LDA gives an InGaNSb(11-20) slab (R3m, rhombohedral) (film thickness 3.9 Å) an ionization energy of 5.14 eV. PBE gives Pb6SnS7 (R-3m) a cell parameter a of 4.230 Å and a lattice constant c of 72.53 Å. AM05 gives O substituting for Cl in K2PdCl6 (Fm-3m) (1 in 24) (remark: doubtful) a total magnetization of the cell of 1 μB and a maximum spin magnetic moment on a single atom of 0.831 μB. PBEsol gives an ordered NbW0.5Mo1.5(0 1 0) slab (Cmm2, orthorhombic) (film thickness 4.5 Å) an electron work function of 4.55 eV. PBEsol predicts that an ordered Ga0.2Al0.8Sb(1 0 0) slab (Imm2, orthorhombic) (film thickness 4.4 Å) has a surface formation energy of 0.53 J m-2. SevenNet-0 (machine-learned potential) gives C15 HfNi2 (Fd-3m) an enthalpy of formation of -0.49 eV/atom. MEAM (force field) predicts that Fe4Ni (C2/m, monoclinic) has a lowest optical-branch frequency at the BZ center (negative for an imaginary mode) of 128.4 cm^-1. Measurements on bulk Pb (Fm-3m) find a band gap of 0 eV (a metal, no gap). LDA predicts that a hexagonal close-packed Pb(10-10) slab (film thickness 9.0 Å) has a theoretical band gap of 0.00 eV. PBE gives CuAlTe2 (R-3m) a volume of 22.7 Å³ per atom. LDA gives the (110) surface of Rb4HCl3 (P4/mmm) (16.1 Å film) an ionization energy of 4.12 eV. AM05 gives a TiW4(1 0 0) slab (C2/m, monoclinic) (film thickness 6.5 Å) (remark: doubtful: it includes the strain energy of another functional's geometry) a surface formation energy of 3.88 J m-2. PBEsol gives the (10-10) surface of HfZr2N3 (P-3m1) (5.5 Å film) an electron work function of 3.81 eV. PBEsol gives the (11-20) surface of ThPb (R-3m) (3.5 Å film) a DOS within ~0.2 eV of E_F of 0.880 states/eV per atom. In the lab, NbSe2 (P63/mmc) shows a work function of 5.9 eV. PBE+D3(BJ) gives a free-standing 2D crystal of 1T-NbSe2 (P-3m1, trigonal) (3-layer slab) an electron work function of 4.98 eV. SevenNet-0 (machine-learned potential) gives ordered WGe0.5Si1.5 (Cmmm, orthorhombic) an incompressibility of 198 GPa. Measurements on bulk C (diamond, Fd-3m) find a band gap of 5.4 eV (298 K). r2SCAN gives a (1 1 1) slab of cubic diamond (C) (H-terminated 6.2 Å slab) a theoretical band gap of 3.34 eV. r2SCAN+D3(BJ) predicts that a free-standing 2D crystal of InTeI (P2_1/c, monoclinic) (layer count 1) has a CBM effective mass of 1.17 m_e. LDA gives a neutral Mo antisite on the Si site in A15 Mo3Si (Pm-3n, cubic) (32-atom simulation cell) a DOS within ~0.4 eV of E_F of 0.582 states/eV per atom. PET-OMat-S (machine-learned potential) gives Ni3ZnPt2 (C2/m, monoclinic) a volume of 12.9 Å³ per atom. MACE-MPA-0 (machine-learned potential) gives Sr3Ta2NbO9 (P-3m1, trigonal) an incompressibility of 177 GPa. PBEsol predicts that a neutral vacancy on the O sublattice (site 5 of 6) in ordered Mg0.5Zn0.5O (P3m1, trigonal) (36-atom simulation cell) has a mean outward relaxation of the nearest neighbours around the defect of -0.091 Å and a maximum change in position of a host atom of 0.312 Å. PBEsol gives Co2Pt3Ni (C2/m, monoclinic) a shortest interatomic distance of 2.551 Å. PBE predicts that a wurtzite MgTe(10-10) slab (film thickness 4.0 Å) has a conduction band minimum below the vacuum level of 2.97 eV. In experiments on NaTaO3 (orthorhombic perovskite, Pnma), the formation enthalpy is -1378 kJ/mol, or -2.856 eV/atom (powder, 298 K, oxide melt solution calorimetry with thermochemical cycle). MACE-MPA-0 (machine-learned potential) predicts that NaTaO3 (R3c, rhombohedral) has an enthalpy of formation of -2.81 eV/atom. PBEsol gives an Al substitutional on Pb (6-fold site) in shandite-type Rh3Pb2Se2 (sublattice concentration 1/8) a DOS within ~0.4 eV of E_F of 0.458 states/eV per atom. PBEsol predicts that a Sb substitutional on Ge (site 3 of 8) in Ge2Si (P3m1, trigonal) (12.5% Sb-doped) has a theoretical energy of the lowest unoccupied state relative to the highest occupied state of 0.000 eV. r2SCAN+D4 predicts that a Be3ZnSTeSe2(0 1 0) slab (Cm, monoclinic) (film thickness 11.4 Å) has a theoretical band gap of 2.15 eV. Measurements on SiO2 (phase not stated) find a band gap of 9.0 eV (indirect). WC gives SiO2 (I-4) a theoretical largest gap near E_F of 6.462 eV and a theoretical energy of the lowest unoccupied state relative to the highest occupied state of 6.462 eV. PET-OMat-S (machine-learned potential) predicts that a neutral Cu antisite on the P site in Cu3PS4 (Pmn2_1, orthorhombic) (supercell size: 32 atoms, reference: pure elements) has a ΔE_f of 1.15 eV. MACE-MPA-0+D3(BJ) (machine-learned potential) predicts that a neutral vacancy on the Zn sublattice in ZnSnO3 (R32, rhombohedral) (supercell size: 40 atoms, reference: pure elements) has a ΔE_f of 4.71 eV. PBE+D3(BJ) predicts that a neutral Te antisite on the S site in HfSTe (P-6m2, hexagonal) (24-atom simulation cell) has a DOS within ~0.4 eV of E_F of 0.545 states/eV per atom. HSEsol predicts that ScGa3O6 (R-3, rhombohedral) (remark: doubtful: it includes the strain energy of another functional's geometry) has an enthalpy of mixing ΔH_mix from the R-3 end members Ga2O3 and Sc2O3 of 23.89 meV atom⁻¹.